Calculated properties

- monoclinic Al2Si2AsP [Cm, #8]: SOGGA (remark: doubtful) ε∞ (isotropic average) 10.91, direction-averaged n(0) 3.304
- tetragonal ZnAl2Te4 [I-4, #82]: PET-MAD-S 1.6 (machine-learned potential) volume per atom 31.0 Å³ per atom
- SrMgAg5 [I-4m2]: PBEsol D(E) averaged from about 0.2 eV below to about 0.2 eV above EF 0.395 states/eV per atom, shear modulus (VRH average) 25.60 GPa, Hill Young's modulus EH 68.63 GPa, elastic stiffness coefficient c11 104.1 GPa, elastic stiffness coefficient c12 67.50 GPa, elastic stiffness coefficient c13 43.10 GPa
- fluorite CaF2, +2% uniaxial strain along [110]: HSE06 theoretical bandgap energy 9.37 eV [measured: unstrained CaF2 (Fm-3m): band gap = 12.0 eV (approximate value)]
- tetragonal Co2B [I4/mcm, #140], +1.6% biaxial strain in the (001) plane: PBEsol (remark: without LO-TO splitting) ω_max(Γ) 499 cm-1
- RbCdClBr2 [P21/m], +1.5% biaxial strain in the (001) plane, other dimensions held: LDA theoretical bandgap energy 2.69 eV
- tetragonal TaPt [P4/nmm, #129]: LDA volume per atom 16.1 Å³ per atom
- orthorhombic AgCuZn2 [Pmm2, #25]: PBEsol (remark: without LO-TO splitting) ω_max(Γ) 218 cm-1
- cubic ThO2 [Fm-3m, #225]: PBEsol lowest Γ-point phonon frequency excluding acoustic modes (imaginary reported as negative) 282.9 cm-1, lattice thermal conductivity at 300 K, averaged over x, y and z 17.58 W/(m·K), isotopically pure lattice thermal conductivity κ_pure at 300 K, averaged over x, y and z 17.59 W/(m·K) [measured: thermal conductivity = 13 W/(m K) (300 K)]
- tetragonal Ag9Au [P4/mmm, #123]: HSE06 (remark: doubtful) D(E) averaged from about 0.2 eV below to about 0.2 eV above EF 0.243 states/eV per atom
- tetragonal W2Rh2CuAl3 [P4mm, #99]: PBEsol volume per atom 14.2 Å³ per atom
- ScIn3BN5 [R3m]: LDA electron effective mass 0.12 m₀
- tetragonal NaLi3Te2 [P-4m2, #115]: PBEsol (remark: doubtful) electron effective mass 0.41 m₀
- Ni2GeSi [Pmn21]: PBEsol intrinsic resistivity at 300 K 10.1 μΩ-cm
- rocksalt SrO [Fm-3m, #225], +1% uniaxial strain along [110]: PBEsol volume per atom 16.9 Å³ per atom [measured: unstrained SrO (Fm-3m): volume = 17.01 Å³/atom (diffraction)]
- rhombohedral KInCl2 [R-3m, #166]: PBEsol+D3(BJ) (remark: doubtful: it relaxed to a cell whose proportions differ from the given one's by over 8%) mh* (harmonic average over directions) 1.645 m₀, elastic stiffness coefficient c11 13.36 GPa, elastic stiffness coefficient c12 12.38 GPa, elastic stiffness coefficient c13 19.41 GPa, elastic stiffness coefficient c33 77.16 GPa
- monoclinic ZnCu2GeTeSe3 [Cm, #8]: PET-OMat-S+D3(BJ) (machine-learned potential) lowest Γ-point phonon frequency excluding acoustic modes (imaginary reported as negative) 48.79 cm-1
- trigonal BaCo2F6 [P-31m, #162], +2.4% uniaxial strain along [11-20]: MACE-MPA-0 (machine-learned potential) (remark: without LO-TO splitting) ω_max(Γ) 405 cm-1
- SrAg2GaSn [I4mm]: r2SCAN D_calc 6.897 g cm⁻³, average distance from each atom to its closest neighbor 2.825 Å, unit cell dimension a 4.661 Å, c 10.90 Å, mean distance d_avg of the 5 nearest atoms from the Sn site 2.764 Å
- Sc3TiRh2 [P4mm]: PET-OMat-S (machine-learned potential) lowest Γ-point phonon frequency excluding acoustic modes (imaginary reported as negative) 78.11 cm-1
- tetragonal Ni3Sb [I4/mmm, #139]: PBEsol elastic stiffness coefficient c13 170.2 GPa, elastic stiffness coefficient c33 241.1 GPa, elastic stiffness coefficient c44 74.89 GPa, directionally averaged bare plasma frequency 5.239 eV, in-plane Drude plasma frequency 4.875 eV, intraband plasma energy for polarisation parallel to the c axis 5.900 eV
- triclinic AlIn3P2AsSb [P1, #1], +2% uniaxial strain along [010]: PBEsol volume per atom 26.9 Å³ per atom
- orthorhombic HfSnO4 [Cmmm, #65]: r2SCAN lowest Γ-point phonon frequency excluding acoustic modes (imaginary reported as negative) 122.9 cm-1, lattice thermal conductivity at 300 K, averaged over x, y and z 34.27 W/(m·K), isotopically pure lattice thermal conductivity κ_pure at 300 K, averaged over x, y and z 34.95 W/(m·K)
- orthorhombic SnGe5Si2 [Cmm2, #35], +4.5% biaxial strain in the (001) plane: r2SCAN lowest Γ-point phonon frequency excluding acoustic modes (imaginary reported as negative) 77.78 cm-1
- tetragonal CuAuIn4 [P4/mmm, #123]: PET-OMat-S (machine-learned potential) elastic stiffness coefficient c44 23.65 GPa, Poisson's ratio (Hill) 0.315, vL (polycrystal) 3.119 km s⁻¹, transverse acoustic velocity vT in polycrystalline form 1.622 km s⁻¹, θD from the mean sound velocity 189.3 K
- monoclinic VS [Cm, #8]: HSE12s (remark: doubtful: a missing or small moment may come from starting with too little spin, or none) volume per atom 13.4 Å³ per atom [measured: VS (P63/mmc): volume = 14.21 Å³/atom (diffraction)]
- orthorhombic ScTaO4 [Pnc2, #30]: MACE-MPA-0+D3(BJ) (machine-learned potential) formation enthalpy -3.40 eV/atom
- rhombohedral Pb3Zn2SeTe4 [R3m, #160], on the lattice of Hg3Zn2SeTe4: r2SCAN theoretical minimum direct band gap 0.613 eV
- tetragonal Y2LuRu2In [I4/mmm, #139]: PBEsol D(E) averaged from about 0.4 eV below to about 0.4 eV above EF 0.522 states/eV per atom, shear modulus (VRH average) 44.68 GPa, Hill Young's modulus EH 116.0 GPa, highest Γ-point phonon frequency of the simulation cell 212.4 cm-1, E_mix (ref. Y3Ru2In and Lu3Ru2In, both P4/mmm) 8.609 meV/atom, Poisson's ratio (Hill) 0.298
- monoclinic CsRb2AuC4N4 [Cc, #9]: AK13 ε∞ (isotropic average) 2.342, direction-averaged n(0) 1.530
- tetragonal Mg4ZrAg [P4/mmm, #123]: SCAN volume per atom 20.5 Å³ per atom
- tetragonal Sc2TiAlC [P4/mmm, #123]: r2SCAN D_calc 3.482 g cm⁻³, average distance from each atom to its closest neighbor 2.355 Å, unit cell dimension a 4.461 Å, c 4.237 Å, mean distance d_avg of the 2 nearest atoms from the Ti site 2.118 Å